Simulation summary

PBE+D3, under hydrostatic pressure predicts that orthorhombic perovskite GaLaO₃ has a bulk modulus K of 162 GPa. In the lab, it shows a bulk modulus of 165 GPa (second-order Birch-Murnaghan fit to published V-P data).

vdW-DF2 predicts that C14 Laves phase Fe₂Nb (P6₃/mmc, hexagonal) has a lattice parameter along the a axis of 4.884 Å and a lattice parameter c of 8.076 Å. Experimentally, it has a = 4.835, c = 7.88 Å (C14).

r²SCAN+rVV10 predicts that chalcopyrite AlCuS₂ has a bulk modulus K of 92 GPa. Experiment gives it a bulk modulus of 94 GPa (chalcopyrite).

r²SCAN0 gives GdK₃F₆ (P2₁/c, monoclinic) an average volume per atom of 18.8 A^3/atom.

vdW-DF3-opt2 predicts that D022 Ni₃V has a site-resolved spin magnetic moment of V of 0.00 μB and a site-resolved spin magnetic moment of Ni of 0.00 μB.

BEEF-vdW predicts that LiOH (P4/nmm, tetragonal) has a formation enthalpy of -1.58 eV atom⁻¹. In the lab, it shows a formation enthalpy of -487.4 kJ/mol (powder, 298.15 K, solution calorimetry in water).

DFT-PBEsol gives CoS2 (Pa-3) a site-resolved spin magnetic moment of Co of 0.75 μB. As measured, it has an ordered moment of 0.9 μB (pyrite type, for Co, neutron diffraction and NMR).

OFR2 predicts that 3C-SiC (remark: without LO-TO splitting) has a highest optical phonon frequency at Γ of 785 cm-1. Experimentally, it has a highest zone-centre phonon of 797.5 cm⁻¹ (3C (zinc blende), 292 K, FTIR reflectance).

optB86b-vdW gives rock salt CaSe (Fm3̄m, cubic) a zone-center TO phonon frequency of 183 cm-1. When it is measured, the zone-centre TO phonon is 168 cm⁻¹.

DFT-r2SCAN predicts that NaLiHSiB3O8 (P21/c) has a bulk modulus K of 59 GPa.

vdW-DF2 predicts that Pb4(BO3)2(SO4) (P21/c) has an average volume per atom of 15.9 A^3/atom. As measured, Pb4(BO3)2(SO4) (P21/c) has a volume of 14.55 Å³/atom (294 K, diffraction).

DFT-r2SCAN gives L12 Rh₃Ta a formation enthalpy of -0.65 eV atom⁻¹.

B3LYP predicts that YbNaS₂ (R3̄m, rhombohedral) has a theoretical band gap Eg of 1.84 eV. Experiment gives YbNaS2 (R-3m) an optical gap of 2.7 eV (roughly, at an unstated temperature, by optical absorption).

vdW-DF2 predicts that celestine (SrSO₄) (Pnma, orthorhombic) has an average volume per atom of 13.7 A^3/atom. When it is measured, the volume is 12.83 Å³/atom (diffraction).

r²SCAN+D3 gives Ag₂RbSbS₄ (P3₂21, trigonal) a lattice parameter along the a axis of 6.617 Å and a lattice parameter c of 16.616 Å. Experiment gives it a = 6.63, c = 16.7 Å (crystal structure determination).

revPBE+D3 gives V₄KO₁₀ (Cmcm, orthorhombic) a site-resolved spin magnetic moment of V of 0.19 μB.

HSEsol gives InBr₃ (C2/m, monoclinic) a lattice parameter along the a axis of 6.746 Å, a b-axis length of 11.674 Å, a lattice parameter c of 6.973 Å and an angle between the a and c axes of 107.03 deg. In the lab, it shows a = 6.646, b = 11.641, c = 6.633 Å (diffraction, on the paper's own axes).

HSE06+D3 predicts that 9R-BaRuO3 (R-3m) has a theoretical smallest valence-to-conduction band separation at the same k-point of 1.57 eV.

r²SCAN, corrected for spin-orbit coupling gives D023 Al₃Hf a formation enthalpy of -0.44 eV atom⁻¹. Experimentally, Al3Hf (I4/mmm) has a formation enthalpy of -148 kJ/mol (powder, 300 K, high-temperature direct drop calorimetry).

r²SCAN with independent particles and HSE06's gap, at long wavelengths gives cubic BaF₂ (on the r2SCAN structure) an optical refractive index of 1.50 and a double refraction of 0.000. Experimentally, BaF2 (Fm-3m) has a refractive index of 1.5 (emission peak 310 nm).

PBE0 predicts that gillespite I (FeBaSi₄O₁₀) has a second-order elastic constant C33 of 95.4 GPa, a second-order elastic constant C44 of 17.8 GPa and a second-order elastic constant C66 of 46.6 GPa.

DFT-r2SCAN gives Lu5Ge3 (P63/mcm) a formation enthalpy of -0.88 eV atom⁻¹. Measurements on it find a formation enthalpy of -744.8 kJ/mol, or -0.9649 eV/atom (298.15 K).

r²SCAN+rVV10 predicts that antifluorite Be₂C has a second-order elastic constant C33 of 607 GPa, a second-order elastic constant C44 of 213 GPa and a second-order elastic constant C66 of 213 GPa.

G0W0 from r²SCAN gives cubic perovskite BaLiF₃ (on the r2SCAN structure) a theoretical band gap Eg of 10.87 eV. When it is measured, the band gap is 9.8 eV.

BEEF-vdW predicts that Be₄B (P4/nmm, tetragonal) has an average volume per atom of 7.8 A^3/atom. In the lab, it shows a volume of 8.00 Å³/atom (diffraction).

RPBE predicts that chalcopyrite GaCuTe₂ has a bulk modulus K of 41 GPa. When it is measured, the bulk modulus is 44 GPa (chalcopyrite).

B3LYP gives NiSO4 (Cmcm) a theoretical smallest valence-to-conduction band separation at the same k-point of 4.97 eV.

DFT-r2SCAN predicts that hexagonal Laves phase Ru₂Gd has a net magnetization of 2.07 μB/atom. Experiment gives it a saturation moment per atom of 2.1 μB (MgZn2 type, 0 K).

DFT-HSE06 gives BiAgP₂Se₆ (R3̄, rhombohedral) a theoretical smallest valence-to-conduction band separation at the same k-point of 2.44 eV. As measured, it has a smallest direct gap of 1.67 eV (20 K, micro-thermoreflectance).

DFT-HSE06 gives ZrSi₂ (Cmcm, orthorhombic) an average volume per atom of 16.5 A^3/atom. Experimentally, ZrSi2 (Cmcm) has a volume of 16.79 Å³/atom (diffraction).

DFT-PBEsol gives trigonal Cs₃Sb₂Cl₉ (P321, trigonal) a formation enthalpy of -1.48 eV atom⁻¹.

SCAN gives chalcopyrite SnZnAs₂ a formation enthalpy of -0.20 eV atom⁻¹. As measured, it has a formation enthalpy of -58.6 kJ/mol, or -0.152 eV/atom.